{"compound": "L12 ScIn3", "space_group": "Pm-3m", "method": "MACE-MPA-0 (machine-learned potential)", "formation energy [eV/atom]": -0.31}
{"compound": "Zr3CN", "space_group": "R3c, rhombohedral", "method": "PBEsol", "remark": "doubtful: it includes the strain energy of another functional's geometry", "formation energy [eV/atom]": -1.15}
{"compound": "BiLi9Sb2", "space_group": "Immm, orthorhombic", "method": "PBEsol", "formation energy [eV/atom]": -0.62}
{"compound": "CaSrF4", "space_group": "P4/mmm, tetragonal", "method": "PBEsol", "formation energy [eV/atom]": -3.92}
{"compound": "InBPSb", "space_group": "P3m1", "method": "WC", "remark": "doubtful: it includes the strain energy of another functional's geometry", "formation energy [eV/atom]": 0.14}
{"compound": "PdFeV2", "space_group": "P4/mmm, tetragonal", "method": "PBE", "formation energy [eV/atom]": -0.17}
{"compound": "NaLiSc2F8", "space_group": "P2/m", "method": "SevenNet-0 (machine-learned potential)", "formation energy [eV/atom]": -3.49}
{"compound": "KCO2", "space_group": "Pbam", "method": "MACE-MPA-0 (machine-learned potential)", "formation energy [eV/atom]": -1.73, "experiment": "formation enthalpy -1347 kJ/mol for K2C2O4 (powder, 298.15 K, solution calorimetry)"}
{"compound": "In2TeS", "space_group": "Pmn2_1, orthorhombic", "method": "RPBE", "remark": "doubtful: it includes the strain energy of another functional's geometry", "formation energy [eV/atom]": -0.30}
{"compound": "NaO3Br", "space_group": "P213", "method": "PBE", "remark": "doubtful: it includes the strain energy of another functional's geometry", "formation energy [eV/atom]": -0.55, "experiment": "formation enthalpy -334.1 kJ/mol (298.15 K, National Bureau of Standards evaluation of thermochemical measurements)"}
{"compound": "GeO2", "space_group": "P1", "method": "rVV10", "remark": "doubtful: it includes the strain energy of another functional's geometry", "formation energy [eV/atom]": -1.51, "experiment": "GeO2 (phase not stated): formation enthalpy -580 kJ/mol (298 K)"}
{"compound": "Ge3As4", "space_group": "P-43m, cubic", "method": "r2SCAN", "formation energy [eV/atom]": -0.01}
{"compound": "ThSe3", "space_group": "P2_1/m, monoclinic", "method": "rVV10", "formation energy [eV/atom]": -1.34}
{"compound": "ZrTa2C3", "space_group": "I4/mmm", "method": "MACE-MPA-0 (machine-learned potential)", "formation energy [eV/atom]": -0.75}
{"compound": "GeSe2", "space_group": "Ibam, orthorhombic", "method": "PET-OMAD-S (machine-learned potential)", "remark": "doubtful: it includes the strain energy of another functional's geometry", "formation energy [eV/atom]": -0.19, "experiment": "GeSe2 (phase not stated): formation enthalpy -90 kJ/mol (298 K)"}
{"compound": "NbTaSe8", "space_group": "P422, tetragonal", "method": "PBEsol", "formation energy [eV/atom]": -0.57}
{"compound": "Zr2Y2O7 pyrochlore", "method": "PW91", "remark": "doubtful: it includes the strain energy of another functional's geometry", "formation energy [eV/atom]": -3.59, "experiment": "Zr2Y2O7 (Fm-3m): formation enthalpy -985.18 kcal/mol (298 K)"}
{"compound": "Li4Ti3Zr", "space_group": "I4mm, tetragonal", "method": "PBEsol", "formation energy [eV/atom]": 0.12}
{"compound": "ZnCdMg2S4", "space_group": "Pm, monoclinic", "method": "r2SCAN", "remark": "doubtful: it includes the strain energy of another functional's geometry", "formation energy [eV/atom]": -1.26}
{"compound": "skippenite (Bi2Se2Te)", "space_group": "R-3m", "method": "r2SCAN+D4", "remark": "doubtful: it includes the strain energy of another functional's geometry", "formation energy [eV/atom]": -0.35, "experiment": "formation enthalpy -128 kJ/mol"}
{"compound": "NiPtCo2Al8", "space_group": "P422", "method": "MACE-MPA-0 (machine-learned potential)", "formation energy [eV/atom]": -0.51}
{"compound": "Fe3Mn3SbP2", "space_group": "P-6, hexagonal", "method": "PBEsol", "formation energy [eV/atom]": -0.39}
{"compound": "Sc3GaN4", "space_group": "Pm, monoclinic", "method": "PBE", "formation energy [eV/atom]": -1.38}
{"compound": "Nb3TaBi2Ge4Sb2", "space_group": "I4mm, tetragonal", "method": "PBEsol", "formation energy [eV/atom]": -0.28}